{"formula": "ZnBeSi2N4", "sg": "Pc", "case": "temperature: 300", "xc": "r²SCAN", "lattice thermal conductivity in its best direction at 300 K by the Boltzmann equation in r2SCAN [W/(m K)]": 40.09, "mean lattice thermal conductivity with one isotope of each element at 300 K by the Boltzmann equation in r2SCAN [W/(m K)]": 38.56, "share of the heat-carrying phonons' scattering that is by four-phonon collisions at 300 K by the Boltzmann equation in r2SCAN [%]": 2.0, "free path beyond which half of the heat is carried at 300 K by the Boltzmann equation in r2SCAN [nm]": 278.3, "lattice thermal conductivity along a at 300 K by the Boltzmann equation in r2SCAN [W/(m K)]": 34.45, "lattice thermal conductivity along b at 300 K by the Boltzmann equation in r2SCAN [W/(m K)]": 36.39}
{"formula": "rhombohedral lanthanum aluminium oxide", "sg": "R-3c, no. 167", "xc": "r2SCAN, of the electrons alone, at long wavelengths", "birefringence": 0.012, "refractive index": 2.097, "expt.": "refractive index 2 (single crystal, at 611 nm)"}
{"formula": "TiV₂Mo₃B₄", "sg": "Amm2, no. 38", "xc": "r²SCAN", "product of λ and the phonons' mean square energy [meV²]": 394, "logarithmic mean energy of the phonons that couple in r2SCAN, with any correction for spin-orbit coupling [meV]": 34.3}
{"formula": "Eu2SbI", "sg": "R-3m", "xc": "HSE06", "computed least direct gap [eV]": 1.52}
{"formula": "SrPrAl3O7", "sg": "Cmm2", "xc": "r²SCAN", "remark": "4f levels left out", "computed band gap [eV]": 4.97}
{"formula": "MnNi₂", "sg": "I4₁/amd, no. 141", "xc": "r2SCAN+DMFT at 600 K with a fixed double counting, paramagnetic, from the conductivity under 0.5 eV", "plasma energy of the conductivity under 0.5 eV by DMFT [eV]": 4.47}
{"formula": "NaMgPS4", "sg": "I-4", "xc": "HSEsol", "static permittivity": 7.0}
{"formula": "sudburyite (PdSb)", "sg": "P63/mmc", "xc": "r²SCAN", "net moment [μB per atom]": 0.00}
{"formula": "Y₄Zr₃O₁₂(01-2) surface", "sg": "P-1, no. 2", "xc": "r²SCAN", "surface energy [J/m²]": 0.99}
{"formula": "Sr2Si5N8", "sg": "Cc", "xc": "the Bethe-Salpeter equation (on r2SCAN's bands)", "binding energy of the lowest singlet exciton by the Bethe-Salpeter equation [eV]": 0.458, "height of the lowest singlet exciton above the lowest triplet [meV]": 74.5, "separation of the lowest singlet from the first that isn't dark [meV]": 0.000}
{"formula": "Ga2SiTe", "sg": "I-42d", "case": "temperature: 300", "xc": "Boltzmann equation in the hybrid HSE06", "mean lattice thermal conductivity at 300 K by the Boltzmann equation in HSE06 [W/(m K)]": 11.18, "lattice thermal conductivity in its worst direction at 300 K by the Boltzmann equation in HSE06 [W/(m K)]": 10.17, "ratio of the best direction's lattice thermal conductivity to the worst's at 300 K by the Boltzmann equation in HSE06": 1.15, "mean width of the phonons, as a share of their frequency, at 300 K by the Boltzmann equation in HSE06 [%]": 0.61, "share of the lattice thermal conductivity that is tunnelling between modes at 300 K by the Boltzmann equation in HSE06 [%]": 1.03}
{"formula": "MgSb2O6", "sg": "P42/mnm", "xc": "r²SCAN", "density [g/cm³]": 5.99, "energy above competing phases [meV/atom]": -139, "cohesive energy [eV/atom]": 4.60, "expt.": "density 5.99 g/cm³ (byströmite, calculated from X-ray cell)"}
{"formula": "Al2BiAs", "sg": "I-42d", "xc": "Boltzmann equation in r2SCAN+rVV10", "share of the lattice thermal conductivity that is tunnelling between modes at 300 K by the Boltzmann equation in r2SCAN [%]": 0.51, "ratio of the best direction's lattice thermal conductivity to the worst's at 300 K by the Boltzmann equation in r2SCAN": 1.18, "lattice thermal conductivity in its worst direction at 300 K by the Boltzmann equation in r2SCAN [W/(m K)]": 17.19, "mean width of the phonons, as a share of their frequency, at 300 K by the Boltzmann equation in r2SCAN [%]": 0.35, "mean lattice thermal conductivity in r2SCAN with dispersion forces at 300 K [W/(m K)]": 19.26}
{"formula": "CaMgPb", "sg": "Pnma, no. 62", "xc": "r2SCAN+rVV10", "density [g/cm³]": 5.49, "cohesive energy [eV/atom]": 2.95, "states at Fermi level [per eV per atom]": 0.045}
{"formula": "La3RhSe2", "sg": "I4/mmm", "xc": "r²SCAN", "density [g/cm³]": 6.64, "energy above competing phases [meV/atom]": 40, "cohesive energy [eV/atom]": 5.45, "states at Fermi level [per eV per atom]": 0.65}
{"formula": "FeB-type YNi", "sg": "Pnma", "case": "no spin", "xc": "r²SCAN", "volume [Å³ per atom]": 20.1, "expt.": "YNi (Pnma): volume 20.34 Å³/atom (diffraction)"}
{"formula": "Cu₂Mg₃(AsO₄)₄", "sg": "P1, no. 1", "xc": "Boltzmann equation in r2SCAN+U", "share of the lattice thermal conductivity that is tunnelling between modes at 300 K by the Boltzmann equation in r2SCAN+U [%]": 15.55, "ratio of the best direction's lattice thermal conductivity to the worst's at 300 K by the Boltzmann equation in r2SCAN+U": 1.93, "lattice thermal conductivity in its worst direction at 300 K by the Boltzmann equation in r2SCAN+U [W/(m K)]": 2.07, "mean width of the phonons, as a share of their frequency, at 300 K by the Boltzmann equation in r2SCAN+U [%]": 2.33, "mean lattice thermal conductivity at 300 K by the Boltzmann equation in r2SCAN+U [W/(m K)]": 3.00}
{"formula": "Ag2ZrTe3", "sg": "C2/m", "xc": "r²SCAN", "electron-phonon coupling λ with 0.1 holes per atom in r2SCAN": 0.33, "logarithmic mean energy of the phonons that couple with 0.1 holes per atom in r2SCAN [meV]": 7.6, "superconducting temperature by anisotropic theory with 0.1 holes per atom in r2SCAN [K]": 0.1, "superconducting temperature with 0.1 holes per atom in r2SCAN [K]": 0.0}
{"formula": "α-manganese(II) molybdate", "xc": "r2SCAN+U", "energy of formation [eV per atom]": -2.05, "expt.": "formation enthalpy -1191.6 kJ/mol (monoclinic, 298 K)"}
{"formula": "Sc₂Zn₁₅Al₂", "sg": "R-3m, no. 166", "xc": "r²SCAN", "energy of formation [eV per atom]": -0.21}
{"formula": "MgCdSeS", "sg": "P3m1, no. 156", "xc": "DD-RSH-CAM with spin-orbit coupling", "computed excess of the least direct gap over the band gap by DD-RSH-CAM [eV]": 0.00}
{"formula": "lanthanum oxytelluride (La₂O₂Te)", "sg": "I4/mmm, no. 139", "xc": "r²SCAN", "lattice thermal conductivity in its best direction at 300 K by the Boltzmann equation in r2SCAN [W/(m K)]": 9.64}
{"formula": "C₆Te₂F₁₂", "sg": "P2₁/c, no. 14", "xc": "r²SCAN", "density [g/cm³]": 3.08, "energy above competing phases [meV/atom]": 318, "cohesive energy [eV/atom]": 4.34}
{"formula": "Na₂PdP(100) surface", "sg": "Cmcm, no. 63", "xc": "r2SCAN+rVV10", "surface energy [J/m²]": 0.50}